{"compound": "manganese phosphide (MnP)", "space_group": "Pnma, no. 62", "method": "r²SCAN", "D(E) averaged from about 0.4 eV below to about 0.4 eV above EF [states/eV per atom]": 0.456, "DOS spin polarization near EF [%]": -39.34, "maximum local spin moment [μ_B]": 1.833, "lab value": "ordered moment = 1.3 μB (for Mn)"}
{"compound": "Pd4In3Sn3", "space_group": "P2/c", "method": "OFR2", "D(E) averaged from about 0.4 eV below to about 0.4 eV above EF [states/eV per atom]": 0.379}
{"compound": "Cu9GaSc2", "space_group": "P4/mmm, no. 123", "method": "PBEsol", "D(E) averaged from about 0.4 eV below to about 0.4 eV above EF [states/eV per atom]": 0.547, "G_Hill [GPa]": 43.91, "isotropic Young's modulus in the Voigt–Reuss–Hill (VRH) scheme [GPa]": 118.2, "elastic stiffness c11 [GPa]": 185.5, "elastic stiffness c12 [GPa]": 77.75, "elastic stiffness c13 [GPa]": 119.3}
{"compound": "CaCo3O12V4", "space_group": "Im-3, no. 204", "method": "BEEF-vdW", "remark": "doubtful", "D(E) averaged from about 0.4 eV below to about 0.4 eV above EF [states/eV per atom]": 0.832, "DOS spin polarization near EF [%]": -22.34}
{"compound": "Au3CoNi12", "space_group": "P4/mmm, no. 123", "method": "vdW-DF2", "D(E) averaged from about 0.4 eV below to about 0.4 eV above EF [states/eV per atom]": 1.643, "DOS spin polarization near EF [%]": -59.67, "maximum local spin moment [μ_B]": 1.812}
{"compound": "Au2Ca3Sb4Zn2", "space_group": "P-3m1, no. 164", "method": "SG4", "D(E) averaged from about 0.4 eV below to about 0.4 eV above EF [states/eV per atom]": 0.137}
{"compound": "CoPtTiZn", "space_group": "I-4m2, no. 119", "method": "LDA", "D(E) averaged from about 0.4 eV below to about 0.4 eV above EF [states/eV per atom]": 0.697, "maximum local spin moment [μ_B]": 0.881}
{"compound": "CeFe2Ga3", "space_group": "P6/mmm, no. 191", "method": "r2SCAN+SOC", "remark": "doubtful", "D(E) averaged from about 0.4 eV below to about 0.4 eV above EF [states/eV per atom]": 1.131, "maximum local spin moment [μ_B]": 2.536, "maximum absolute m_orb over all atomic sites [μ_B]": 0.318}
{"compound": "Ag2O4Sc", "space_group": "I41/a, no. 88", "system": "+2% biaxial strain in the (001) plane, other dimensions held", "method": "PBEsol", "remark": "doubtful: the average over energy may be far from the value at the Fermi level itself, and can even change the other way", "D(E) averaged from about 0.4 eV below to about 0.4 eV above EF [states/eV per atom]": 0.515}
{"compound": "HfAuMn", "space_group": "I4mm", "system": "on the lattice of HfPdMn", "method": "r²SCAN", "D(E) averaged from about 0.4 eV below to about 0.4 eV above EF [states/eV per atom]": 0.490, "G_Hill [GPa]": 61.51, "isotropic Young's modulus in the Voigt–Reuss–Hill (VRH) scheme [GPa]": 163.6, "maximum local spin moment [μ_B]": 3.721, "Poisson's ratio νH in the Hill approximation": 0.330}
{"compound": "Ge2Pu", "space_group": "C2/c, no. 15", "system": "+1.5% uniaxial strain along [001]", "method": "PBEsol", "remark": "doubtful: the cells may differ in a second way, such as a distortion that only some of them made, so their differences needn't come from the stated change", "D(E) averaged from about 0.4 eV below to about 0.4 eV above EF [states/eV per atom]": 2.106, "total energy per atom referenced to zero strain [meV per atom]": 0.044, "applied uniaxial stress (σ > 0 for tension) [GPa]": 0.786}
{"compound": "CrCu9Sc2", "space_group": "P4/mmm, no. 123", "system": "on the lattice of Sc2CrNi9", "method": "PBEsol", "D(E) averaged from about 0.4 eV below to about 0.4 eV above EF [states/eV per atom]": 0.675, "DOS spin polarization near EF [%]": -2.80, "maximum local spin moment [μ_B]": 3.195}
{"compound": "Co9AuSn2", "space_group": "P-3m1", "method": "LDA", "D(E) averaged from about 0.4 eV below to about 0.4 eV above EF [states/eV per atom]": 1.491, "DOS spin polarization near EF [%]": -67.65, "maximum local spin moment [μ_B]": 1.673}
{"compound": "Si2Tc3Te6", "space_group": "P-31c, no. 163", "method": "MS0", "remark": "doubtful: a missing or small moment may come from starting with too little spin, or none", "D(E) averaged from about 0.4 eV below to about 0.4 eV above EF [states/eV per atom]": 0.432}
{"compound": "AlAs2B7P6", "space_group": "P3m1, no. 156", "method": "PBEsol", "D(E) averaged from about 0.4 eV below to about 0.4 eV above EF [states/eV per atom]": 0.167}
{"compound": "LuSe5", "space_group": "Cmcm, no. 63", "system": "-3% biaxial strain in the (010) plane", "method": "optB88-vdW", "D(E) averaged from about 0.4 eV below to about 0.4 eV above EF [states/eV per atom]": 0.408}
{"compound": "CoSe5Ta", "space_group": "Cmcm, no. 63", "system": "+2.25% uniaxial strain along [100]", "method": "r2SCAN+rVV10", "D(E) averaged from about 0.4 eV below to about 0.4 eV above EF [states/eV per atom]": 0.600, "total energy per atom referenced to zero strain [meV per atom]": 3.641, "applied uniaxial stress (σ > 0 for tension) [GPa]": 2.538}
{"compound": "Y3P2Bi", "space_group": "P-3m1", "method": "r²SCAN", "D(E) averaged from about 0.4 eV below to about 0.4 eV above EF [states/eV per atom]": 0.205}
{"compound": "ordered W0.25Mo0.75O2", "space_group": "Immm, no. 71", "system": "on the lattice of WTi3O8", "method": "r²SCAN", "D(E) averaged from about 0.4 eV below to about 0.4 eV above EF [states/eV per atom]": 0.504}
{"compound": "silver(II) hexafluoroantimonate (AgSb2F12)", "space_group": "P-1, no. 2", "system": "-0.8% biaxial strain in the (001) plane", "method": "rVV10", "remark": "doubtful: the average over energy may be far from the value at the Fermi level itself, and can even change the other way", "D(E) averaged from about 0.4 eV below to about 0.4 eV above EF [states/eV per atom]": 0.264}
{"compound": "ZrNbSn2Se8", "space_group": "Pm", "system": "on the lattice of ZrNbSn2S8", "method": "r2SCAN+D3(BJ)", "D(E) averaged from about 0.4 eV below to about 0.4 eV above EF [states/eV per atom]": 0.249}
{"compound": "Ti6Nb3FeRu2", "space_group": "Cmmm", "system": "-1.5% uniaxial strain along [100]", "method": "r2SCAN+SOC", "D(E) averaged from about 0.4 eV below to about 0.4 eV above EF [states/eV per atom]": 0.793}
{"compound": "Ni4Se", "space_group": "I-42m, no. 121", "system": "on the lattice of Pd4Se", "method": "r²SCAN", "remark": "doubtful: a control may not isolate what it is meant to, or may not be quite as described", "D(E) averaged from about 0.4 eV below to about 0.4 eV above EF [states/eV per atom]": 1.253}
{"compound": "Al5MnOs6", "space_group": "Cmmm, no. 65", "method": "SCAN+rVV10", "D(E) averaged from about 0.4 eV below to about 0.4 eV above EF [states/eV per atom]": 0.541, "DOS spin polarization near EF [%]": 0.95, "maximum local spin moment [μ_B]": 2.501}